[r2SCAN] EuHf17(CN2)9N17F (No. 156): volume = 12.4 Å³ per atom
[HSEsol] SrLaZnTaO6 (P21): volume = 12.5 Å³ per atom
[r2SCAN, against HSE06's band edges] ZnBeTe2 (No. 122), Sb atom occupying a Te lattice site: dopant acceptor level above the valence-band top = 0.59 eV, defect's deepest level, from the nearer band edge = 0.59 eV
[r2SCAN+rVV10] NaLiTlMgSbSe4 (No. 186): density = 5.15 g/cm³, energy above competing phases = 26 meV/atom, cohesive energy = 3.22 eV/atom
[the study of adsorption in HSE06 (starting from r2SCAN+rVV10's structures)] W6TeI10(01-12) surface (No. 155): adsorption energy of H by HSE06 = -0.10 eV
[r2SCANh] Y4Bi4AuRhSn6O28 (No. 3): computed band gap = 1.44 eV
[r2SCAN] Ba6Ir5Te16 (No. 12): volume = 33.2 Å³ per atom
[HSE06] HfS3 (P21/m): computed band gap = 1.97 eV [measured: band gap = 2.45 eV (monoclinic P2_1/m, single crystal, UV-VIS absorption)]
[HSE06] RbAc2GaSe5 (No. 140): net magnetic moment = 0.00 μB per atom
[r2SCAN+rVV10] Ra2PdHO2 (No. 71): shear modulus = 38 GPa, Young's modulus = 99 GPa
[the study of a defect (r2SCAN+rVV10, against HSE06's band edges)] AuP5O13 (No. 7), interstitial H: defect's formation energy in mid-gap, under the growth that favours it = 0.77 eV
[r2SCAN+rVV10] ordered In6.5Ga1.5Sb11 (No. 156), spin-paired calculation: formation energy = -0.13 eV per atom
[r2SCAN+rVV10] CaAu2Te2 (No. 164): volume = 28.2 Å³ per atom
[HSE06] Li2HgSnTe4 (I-4): computed band gap = 1.74 eV
[r2SCAN] PrRu2Si2 (No. 70): bulk modulus = 139 GPa
[HSE06] KScSe2 (No. 15): net magnetic moment = 0.00 μB per atom